DFT results

compound & space group & system & experiment & theory & remark & result \\
\hline
Ga4N3P & R3m & (11-20) surface, 8.3 Å film & - & DFT-r2SCAN & - & surface energy 0.92 J/m2 \\
orthorhombic FeIr2Rh & #25 & neutral vacant iridium site (VIr) (next to 2 Fe, 6 Ir and 4 Rh), 32-atom simulation cell & - & DFT-PBEsol & not the ground state & mean outward shift of the defect site's first shell of neighbours -0.030 Å; largest shift of a host atom 0.057 Å \\
MgHf4InN2 & P-6m2 & (11-20) surface, 8.0 Å film & - & DFT-r2SCAN & - & surface energy 1.87 J/m2 \\
Be2HgZnSe4 & Cm & (010) surface, 7.7 Å film & - & HISS+SOC & - & computed band gap 3.10 eV \\
hexagonal Zr5MnSb3 & #193 & tungsten-on-zirconium substitution (WZr) (8-fold site), site fraction 1/20 & - & DFT-HSE06 & - & density of states within about 0.4 eV of the Fermi level 0.476 states/eV per atom; spin polarisation near the Fermi level -3.53 %; net spin moment of the cell 14.08 μB; largest spin moment on one atom 4.226 μB \\
cubic MgRuCoGe & #216 & (110)-oriented surface, thickness t = 10.4 Å & - & SevenNet-l3i5 (machine-learned potential) & - & surface energy 1.43 J/m2 \\
tetragonal Ti12AgZn3 & #123 & neutral vacant titanium site (VTi) (site 4 of 5), 32-atom simulation cell & - & DFT-HSE06 & - & density of states within about 0.4 eV of the Fermi level 0.924 states/eV per atom \\
orthorhombic TiNi2Cu & #59 & (100)-oriented surface, thickness t = 6.3 Å & - & PET-OMat-S (machine-learned potential) & - & surface energy 1.95 J/m2 \\
trigonal Rh2Al3 & #164 & neutral vacant aluminum site (VAl) (6-fold site), 30-atom simulation cell & - & PBEsol+DMFT & - & largest lasting moment of a d shell in the paramagnet 0.061 μB; largest instantaneous moment of a d shell 1.111 μB \\
trigonal Pd2Ag7 & #162 & (0001)-oriented surface, thickness t = 20.8 Å & - & DFT-HSE06 & - & density of states within about 0.2 eV of the Fermi level 0.241 states/eV per atom \\
Ag2GaSnSe4 & I-4 & - & - & DFT-r2SCAN & - & lattice constant a 6.084 Å; lattice constant c 11.87 Å \\
LTO La2NiO4 & - & - & ordered moment = 1.7 μB (for Ni, roughly, by neutron diffraction) & optB86b-vdW & - & density of states within about 0.4 eV of the Fermi level 0.264 states/eV per atom; spin polarisation near the Fermi level -44.45 %; largest spin moment on one atom 0.493 μB \\